When hexagonal LaH2F (P6/mmm) (under uniaxial strain of +2% in the [11-20] direction) is calculated with DFT (PBE), the volume per atom is 17.9 A^3/atom.
When trigonal CuNiCrF6 (P321) is calculated with r2SCAN meta-GGA, the magnetization M is 0.56 μB/atom.
We ran r2SCAN+D3(BJ)-ATM on trigonal Ta2CN (P3m1) and found that its average DOS within approximately ±0.2 eV of the Fermi level is 0.522 states/eV per atom and its mean Fermi velocity ⟨v_F⟩ is 3.671 10⁵ m/s.
We ran DFT (PBE) on orthorhombic ordered Ge0.125Si0.875 (Cmm2) (under 4.5 GPa pressure) and found that its longest Si–neighbour distance in the first coordination sphere is 2.413 angstrom and its relative volume change is -5.053 %.
When rhombohedral RbCd2BO3F2 (R32) is calculated with SevenNet-l3i5 (machine-learned potential), the volume per atom is 21.6 A^3/atom.
We ran DFT (PBEsol) on orthorhombic ordered Ta0.5Nb0.5W (Pmmm) and found that its bulk modulus is 263 GPa.
Experiment gives MnSn0.166667Ge0.166667C0.333333 (alloy, Pm-3m) a saturation moment per atom of 0.144 μB (1.8 K, isothermal magnetization M(H)). We ran PW91 on tetragonal Mn6SnGeC2 (P4/mmm) and found that its magnetization M is 0.63 μB/atom.
We ran EAM (force field) on CsCl-type CoFe ((001) plane strained biaxially by -1%) and found that its E_strained − E_unstrained is 0.918 meV per atom and its avg. in-plane stress (+ = tension) is -1.274 GPa.